| formula | symmetry | case | functional | result | measured |
|---|---|---|---|---|---|
| Bi1 Lu1 O2 | No. 166 | - | DFT (r2SCAN) | cell parameter a 3.433 Å; lattice constant c 20.66 Å; density 9.825 g/cm3; average nearest-neighbor distance 2.281 Å; average distance from Bi to its 2 nearest neighbors 2.388 Å | - |
| Co1 Ru1 Sc2 | No. 225 | - | DFT (r2SCAN) | cell parameter a 6.309 Å; density 6.609 g/cm3; average nearest-neighbor distance 2.732 Å | - |
| As4 Cd1 Si2 Zn1 | No. 82 | - | hybrid DFT (HSE06) | cell parameter a 5.769 Å; lattice constant c 10.98 Å; density 4.852 g/cm3; average nearest-neighbor distance 2.412 Å; shortest Zn–neighbor distance in the first coordination shell 2.498 Å; longest center-to-vertex distance in the Zn coordination polyhedron 2.498 Å | - |
| As1 Ba1 Ga1 Rh2 | No. 107 | - | DFT (r2SCAN) | cell parameter a 4.201 Å; lattice constant c 12.10 Å; density 7.585 g/cm3; average nearest-neighbor distance 2.629 Å; average distance from As to its 4 nearest neighbors 2.423 Å | - |
| Al1 In3 P4 | No. 215 | -2% uniaxial strain parallel to [111] | DFT (r2SCAN) | cell parameter a 5.773 Å; density 4.276 g/cm3; average nearest-neighbor distance 2.437 Å; shortest In–neighbor distance in the first coordination shell 2.528 Å; longest center-to-vertex distance in the In coordination polyhedron 2.546 Å; strain averaged over the two transverse directions 0.463 % | - |
| Ba2 Bi2 O5 | No. 14 | - | hybrid DFT (HSE06) | cell parameter a 7.465 Å; b-axis length 7.457 Å; lattice constant c 6.282 Å; density 7.462 g/cm3; average nearest-neighbor distance 2.197 Å; β (conventional cell) 100.5 ° | a = 7.341, b = 7.579, c = 6.072 Å (synchrotron X-ray and neutron powder diffraction, on the paper's own axes) |
| In3Al4P7 | R3m | +2.4% uniaxial strain along [1-100] | DFT-PBEsol | cell parameter a 4.053 Å; lattice constant c 68.14 Å; density 3.495 g/cm3; average nearest-neighbor distance 2.402 Å; shortest In–neighbor distance in the first coordination shell 2.500 Å; longest center-to-vertex distance in the In coordination polyhedron 2.548 Å | - |
| CoIrF6 | R-3 | at 3 GPa | DFT (r2SCAN) | cell parameter a 4.849 Å; lattice constant c 13.59 Å; density 6.576 g/cm3; average nearest-neighbor distance 1.955 Å | - |
| SOCl2 | P21/m | - | r²SCAN+D3(BJ) | cell parameter a 4.327 Å; density 2.031 g/cm3; average nearest-neighbor distance 1.774 Å; β (conventional cell) 94.68 °; shortest Cl–neighbor distance in the first coordination shell 2.108 Å; longest center-to-vertex distance in the Cl coordination polyhedron 2.108 Å | - |
| Co2 Ta3 W1 | No. 42 | -1.5% biaxial strain parallel to (001) | DFT (r2SCAN) | cell parameter a 4.829 Å; b-axis length 8.473 Å; lattice constant c 8.640 Å; density 15.87 g/cm3; average nearest-neighbor distance 2.519 Å; shortest W–neighbor distance in the first coordination shell 2.558 Å | - |
| Ba1 In1 Pt1 Sn2 | No. 44 | +0.8% biaxial strain parallel to (001) | DFT (r2SCAN) | cell parameter a 4.848 Å; b-axis length 4.994 Å; lattice constant c 11.29 Å; density 8.322 g/cm3; average nearest-neighbor distance 2.857 Å; shortest In–neighbor distance in the first coordination shell 2.728 Å | - |
| C1 N1 Sc4 | No. 10 | - | DFT (r2SCAN) | cell parameter a 5.598 Å; b-axis length 3.251 Å; lattice constant c 5.649 Å; density 3.367 g/cm3; average nearest-neighbor distance 2.238 Å; β (conventional cell) 99.01 ° | - |
| tin diselenide | No. 43 | - | DFT-PBEsol | cell parameter a 13.28 Å; b-axis length 24.83 Å; lattice constant c 7.363 Å; density 4.541 g/cm3; average nearest-neighbor distance 2.547 Å; average distance from Sn to its 4 nearest neighbors 2.550 Å | SnSe2 (trigonal, P-3m1): density 6.01 g/cm³ |
| Ca2 O3 V1 | No. 71 | -0.8% uniaxial strain parallel to [010] | hybrid DFT (HSE06) | cell parameter a 3.271 Å; b-axis length 4.598 Å; lattice constant c 9.782 Å; density 4.042 g/cm3; average nearest-neighbor distance 2.261 Å; shortest O–neighbor distance in the first coordination shell 2.222 Å | - |
| rock salt zirconium carbide | - | - | DFT (r2SCAN) | cell parameter a 4.711 Å; density 6.556 g/cm3; average nearest-neighbor distance 2.356 Å; average distance from C to its 6 nearest neighbors 2.356 Å | a = 4.698 Å (face-centred cubic), density 6.6 g/cm³ (cubic face-centered) |
| Ga1 In3 P2 Sb2 | No. 160 | - | DFT (r2SCAN) | cell parameter a 4.326 Å; lattice constant c 42.54 Å; density 5.199 g/cm3; average nearest-neighbor distance 2.578 Å; shortest In–neighbor distance in the first coordination shell 2.567 Å; longest center-to-vertex distance in the In coordination polyhedron 2.825 Å | - |
| K2 Se4 Tl1 V1 | No. 121 | +2% uniaxial strain parallel to [001] | hybrid DFT (HSE06) | cell parameter a 7.992 Å; lattice constant c 7.953 Å; density 4.246 g/cm3; average nearest-neighbor distance 2.644 Å; shortest K–neighbor distance in the first coordination shell 3.303 Å; longest center-to-vertex distance in the K coordination polyhedron 3.303 Å | - |
| epsilon-Ag₃Sn | - | -2% biaxial strain parallel to (001) | DFT (r2SCAN) | cell parameter a 4.725 Å; b-axis length 5.885 Å; lattice constant c 5.343 Å; density 9.888 g/cm3; average nearest-neighbor distance 2.922 Å; shortest Ag–neighbor distance in the first coordination shell 2.915 Å | Ag3Sn (Pmmn): a = 2.99, c = 4.81 Å (on the paper's own axes); unstrained Ag3Sn (Cu3Ti type (oP8), Pmmn): density 9.93 g/cm³ |
| Hg1 Sc8 Zn1 Zr2 | No. 139 | -1% uniaxial strain parallel to [110] | DFT (r2SCAN) | cell parameter a 4.562 Å; lattice constant c 26.48 Å; density 4.870 g/cm3; average nearest-neighbor distance 3.082 Å; shortest Zn–neighbor distance in the first coordination shell 2.963 Å; longest center-to-vertex distance in the Zn coordination polyhedron 3.238 Å | - |
| niobium oxytriiodide | No. 12 | - | r²SCAN+D3(BJ) | cell parameter a 14.73 Å; b-axis length 3.862 Å; lattice constant c 12.72 Å; density 5.187 g/cm3; average nearest-neighbor distance 2.423 Å; β (conventional cell) 120.0 ° | - |
| F1 H2 Mg1 Rb1 | No. 123 | +0.75% uniaxial strain parallel to [110] | DFT (r2SCAN) | cell parameter a 4.093 Å; lattice constant c 4.089 Å; density 3.170 g/cm3; average nearest-neighbor distance 2.213 Å; shortest F–neighbor distance in the first coordination shell 2.045 Å; longest center-to-vertex distance in the F coordination polyhedron 2.045 Å | - |
| Al1 Ru2 Sc2 | No. 71 | -0.8% biaxial strain parallel to (001) | DFT (r2SCAN) | cell parameter a 4.015 Å; b-axis length 5.531 Å; lattice constant c 7.845 Å; density 6.083 g/cm3; average nearest-neighbor distance 2.598 Å; shortest Al–neighbor distance in the first coordination shell 2.520 Å | - |
| Ga3 In1 P3 Sb1 | No. 6 | - | hybrid DFT (HSE06) | cell parameter a 7.036 Å; b-axis length 4.063 Å; lattice constant c 7.056 Å; density 4.708 g/cm3; average nearest-neighbor distance 2.428 Å; β (conventional cell) 109.6 ° | - |
| YPd5Sb | P4/mmm | - | DFT-PBEsol | cell parameter a 4.111 Å; lattice constant c 7.283 Å; density 10.02 g/cm3; average nearest-neighbor distance 2.697 Å | - |
| Ba1 Ca2 P2 | No. 164 | +1.5% uniaxial strain parallel to [11-20] | DFT (r2SCAN) | cell parameter a 4.767 Å; lattice constant c 7.818 Å; density 2.986 g/cm3; average nearest-neighbor distance 2.976 Å; shortest Ba–neighbor distance in the first coordination shell 3.397 Å; longest center-to-vertex distance in the Ba coordination polyhedron 3.444 Å | - |
| AlCl3 | R-3 | at 4.5 GPa | HSE06+D3 | cell parameter a 5.761 Å; lattice constant c 16.33 Å; density 2.830 g/cm3; average nearest-neighbor distance 2.286 Å; shortest Cl–neighbor distance in the first coordination shell 2.286 Å; longest center-to-vertex distance in the Cl coordination polyhedron 2.288 Å | AlCl3 (C2/m) at ambient pressure: density 2.46 g/cm³ |
| C1 Hf1 N1 Ti3 | No. 38 | - | DFT (r2SCAN) | cell parameter a 3.141 Å; b-axis length 7.029 Å; lattice constant c 7.316 Å; density 7.157 g/cm3; average nearest-neighbor distance 2.121 Å | - |
| hcp titanium | - | -1% uniaxial strain parallel to [0001] | DFT-PBEsol | cell parameter a 2.911 Å; lattice constant c 4.540 Å; density 4.770 g/cm3; average nearest-neighbor distance 2.825 Å; shortest Ti–neighbor distance in the first coordination shell 2.825 Å; longest center-to-vertex distance in the Ti coordination polyhedron 2.911 Å | unstrained Ti (α, hcp, P63/mmc): a = 2.95, c = 4.683 Å (commercially pure); unstrained Ti (α, hexagonal, P63/mmc): density 4.5 g/cm³ |
| Hf1 Nb3 O6 | No. 148 | - | hybrid DFT (HSE06) | cell parameter a 8.136 Å; lattice constant c 14.51 Å; density 6.629 g/cm3; average nearest-neighbor distance 2.044 Å | - |
| antifluorite Rb2O | Fm-3m | - | DFT-PBEsol | cell parameter a 6.701 Å; density 4.126 g/cm3; average nearest-neighbor distance 2.902 Å; d_min(Rb–any atom) 2.902 Å | a = 6.76 Å (anti-fluorite, 298 K), density 4 g/cm³ |
| Co1 Nb1 Ti4 | No. 123 | - | DFT-PBEsol | cell parameter a 2.935 Å; lattice constant c 10.72 Å; density 6.176 g/cm3; average nearest-neighbor distance 2.684 Å; average distance from Nb to its 12 nearest neighbors 2.917 Å | - |
| Cu1 Sn4 | No. 68 | +2% uniaxial strain parallel to [010] | DFT-PBEsol | cell parameter a 6.272 Å; b-axis length 12.05 Å; lattice constant c 6.256 Å; density 7.561 g/cm3; average nearest-neighbor distance 2.764 Å; shortest Cu–neighbor distance in the first coordination shell 2.764 Å | - |